DFT results

At the r2SCAN+D4 level, L12 ThRh3 shows a formation energy of -0.73 eV/atom. In experiments on it, the formation enthalpy is -241 kJ/mol (high-temperature direct synthesis calorimetry).
At the optB86b-vdW level, Heusler Mn2VAl shows a volume of 12.0 Å³/atom.
According to vdW-DF3-opt2, delafossite CuFeO2 (remark: without LO-TO splitting) has a highest zone-center phonon frequency of 672 cm-1. As measured, CuFeO2 (R-3m) has a highest zone-centre phonon of 692 cm⁻¹ (delafossite 3R rhombohedral, single crystal, 300 K, polarized micro-Raman).
According to B3LYP, rock-salt CrN [Fm-3m] has a TO phonon at Γ of 365 cm⁻¹.
At the r2SCAN+D3 level, hexagonal Eu9MgB20O41S2 [P6_3/m] shows a spin moment of Eu of 6.35 μB.
According to rev-vdW-DF2, ZrSi2 [Cmcm] has a lattice constant a of 3.697 Å, a lattice constant b of 14.777 Å and a lattice constant c of 3.673 Å. Experimentally, it has a = 3.72, b = 14.76, c = 3.67 Å (diffraction, on the paper's own axes).
According to DFT (PBE), alpha-VIr [Cmmm] has a volume of 13.8 Å³/atom. In experiments on it, the volume is 13.67 Å³/atom (diffraction).
At the HSEsol level, CuSe3Br [Pmna] shows a bulk modulus of 22 GPa.
At the HSE06+D3 level, rhombohedral KIO3 shows a lattice constant a of 6.187 Å and a lattice constant c of 7.684 Å.
According to r2SCAN+rVV10, ilmenite-type CoTiO3 has a formation energy of -2.52 eV/atom. As measured, CoTiO3 (R-3) has a formation enthalpy of -1208 kJ/mol (298 K, Kubaschewski's thermochemical tables).
At the DFT (PBEsol) level, orthorhombic YFeO3 [Pnma] shows a static dielectric constant of 57.1.
At the DFT (PBE) level, inverse spinel MgFe2O4 [Imma] (remark: without LO-TO splitting) shows a highest zone-center phonon frequency of 604 cm-1.
According to rVV10, hcp Tm has an isotropic shear modulus of 30.9 GPa, an isotropic Young's modulus of 76.4 GPa, an isotropic Poisson's ratio of 0.236, an elastic constant C11 of 90.0 GPa, an elastic constant C12 of 29.5 GPa and an elastic constant C13 of 25.0 GPa. Experiment gives it a shear modulus of 30.4 GPa, a Young's modulus of 75.5 GPa (hcp), a Poisson's ratio of 0.213 (hcp, 300 K), a C11 of 92.5 GPa (ultrasonic velocities at room temperature) and a C12 of 33.5 GPa (ultrasonic velocities at room temperature).
According to HSE06 hybrid DFT, monoclinic Cs3Nb2AsSe11 [Cc] has a lattice constant a of 15.495 Å, a lattice constant b of 14.363 Å, a lattice constant c of 10.392 Å and a cell angle β of 96.67 degrees.
According to HSE06 hybrid DFT, skutterudite CoAs3 (remark: without LO-TO splitting) has a highest zone-center phonon frequency of 340 cm-1.
At the revPBE level, hexagonal CdS shows a formation energy of -0.64 eV/atom. In experiments on it, the formation enthalpy is -0.84 eV/atom (α (hexagonal), 298 K).